| Compound | Space group | System | Method | Remark | Result | experiment |
|---|---|---|---|---|---|---|
| TaIr3O8 | Cmmm | - | DFT (PBE) | - | volume 11.3 Å³/atom | - |
| Nd3Fe5HfO14 | P321 | - | PBE+U | - | volume 13.5 Å³/atom | - |
| HfTi4C2N3 | Imm2 | - | PET-OMat-S (machine-learned potential) | - | volume 10.3 Å³/atom | - |
| iron (Fe) | Fm-3m | - | DFT (PBEsol) | doubtful | bulk modulus 318 GPa | Fe (Im-3m): bulk modulus 160 GPa (approximate value) |
| Hg3SO6 | P3121 | +2.4% biaxial strain in the (0001) plane | r2SCAN+D3(BJ) | - | strain normal to the (0001) plane -2.946 % | - |
| MgFeO2 | Pmmm | - | DFT (PBE) | - | energy of formation -1.77 eV/atom | - |
| strontium magnesium fluoride (SrMgF4) | P4/mmm | - | RPBE | - | energy of formation -3.49 eV/atom | - |
| HfZrTiN3 | Imm2 | - | r2SCAN meta-GGA | - | lattice constant a 3.160 Å; lattice constant b 4.466 Å; lattice constant c 9.473 Å; density 8.933 g/cm³; mean distance to the nearest neighbour 2.205 Å; shortest distance from Zr to its first shell of neighbours 2.233 Å | - |
| MgZn2O3 | P3m1 | (0001) in-plane biaxial strain of +3% | DFT (PBE) | - | lattice constant a 3.394 Å; lattice constant c 15.21 Å; density 4.444 g/cm³; mean distance to the nearest neighbour 2.021 Å; shortest distance from Mg to its first shell of neighbours 2.015 Å; longest distance from Mg to its first shell of neighbours 2.016 Å | - |
| cesium peroxide (CsO) | Immm | (100) in-plane biaxial strain of +2% | DFT (PBEsol) | - | energy relative to the unstrained cell 2.216 meV/atom; mean in-plane stress, positive in tension 0.792 GPa | - |
| spinel FeCo2S4 | - | - | optB86b-vdW | doubtful: it includes the strain energy of another functional's geometry | energy of formation -0.59 eV/atom | - |
| CuAu-ordered InGaP2 | - | - | PET-MAD-S 1.6 (machine-learned potential) | - | volume 22.9 Å³/atom | - |
| PdPtGeSi | Pm | pressure: 5 GPa | r2SCAN meta-GGA | - | calculated band gap 0.00 eV | - |
| Li2TaNbO6 | R3 | (0001) in-plane biaxial strain of +2.4% | r2SCAN meta-GGA | - | lattice constant a 5.256 Å; lattice constant c 13.66 Å; density 5.849 g/cm³; mean distance to the nearest neighbour 1.947 Å; shortest distance from O to its first shell of neighbours 1.900 Å; longest distance from O to its first shell of neighbours 2.290 Å | - |
| MnNi | Amm2 | uniaxially strained by +3% along [010] | DFT (PBEsol) | doubtful | uniaxial stress, positive in tension 3.973 GPa | - |
| KLaZrO4 | P4/nmm | - | MACE-MPA-0 (machine-learned potential) | without LO-TO splitting | top optical phonon 778 cm-1 | - |
| Ni4MnVO8 | Imm2 | - | r2SCAN meta-GGA | - | net moment 0.29 μB/atom | - |
| Sn3CGe2 | I-4m2 | (001) in-plane biaxial strain of +1.5% | DFT (PBE) | - | density of states within about 0.2 eV of the Fermi level 0.182 states/eV per atom; energy relative to the unstrained cell 3.184 meV/atom; mean in-plane stress, positive in tension 1.377 GPa | - |
| praseodymium nitride (PrN) | Fm-3m | (001) in-plane biaxial strain of -0.5% | DFT (PBEsol) | - | lowest optical phonon at the zone centre (negative if imaginary) 259.4 cm⁻¹ | - |
| BaSrTi2O6 | Amm2 | - | DFT (PBEsol) | - | energy of formation -3.21 eV/atom | - |
| RuIr5 | C2/m | uniaxially strained by -3.6% along [001] | rVV10 | - | density of states within about 0.2 eV of the Fermi level 0.833 states/eV per atom | - |
| Mg3Zn5O8 | Pm | - | DFT (PBE) | - | energy relative to the C2 order 1.205 meV/atom | - |
| Ge3Si | Pmn21 | uniaxially strained by -0.75% along [001] | DFT-LDA | - | calculated smallest direct gap 0.280 eV | - |
| Ge3N4 | I-43d | - | DFT (PBE) | - | bulk modulus 179 GPa | Ge3N4 (Fd-3m): bulk modulus 322 GPa (laser ultrasonics) |
| zirconium silicon telluride (ZrSiTe) | P4/nmm | -3% [110] uniaxial strain, lateral dimensions fixed | PBE+D3(BJ) | - | energy relative to the unstrained cell 15.95 meV/atom; uniaxial stress, positive in tension -8.387 GPa | - |
| strontium lanthanum gallate (SrLaGaO4) | I4mm | (100) in-plane biaxial strain of -1.5% | DFT (PBEsol) | - | energy relative to the unstrained cell 5.783 meV/atom; mean in-plane stress, positive in tension -4.590 GPa | - |
| CdZn2S3 | P3m1 | uniaxially strained by -2.4% along [1-100] | revPBE+D3(BJ) | - | calculated smallest direct gap 1.462 eV | - |
| rock-salt sodium bromide | Fm-3m | (111) in-plane biaxial strain of +1.5% | GW (G0W0@PBE) | - | calculated smallest direct gap 6.369 eV | unstrained NaBr (Fm-3m): band gap 7.7 eV (single crystal) |
| zinc metastannate (ZnSnO3) | C2/m | +3.6% [010] uniaxial strain, lateral dimensions fixed | DFT (PBEsol) | - | mean distance to the nearest neighbour 1.976 Å; shortest distance from O to its first shell of neighbours 1.934 Å; longest distance from O to its first shell of neighbours 2.245 Å | - |
| wurtzite cadmium sulfide | - | - | WC | - | calculated smallest direct gap 1.044 eV | band gap 2.4 eV (295 K) |
| SnGe3Si12 | R3m | - | r2SCAN meta-GGA | - | energy of formation 0.05 eV/atom | - |
| Zn3Al5 | P2/m | in the Cd3Al5 lattice | DFT (PBEsol) | doubtful | density of states within about 0.2 eV of the Fermi level 0.401 states/eV per atom | - |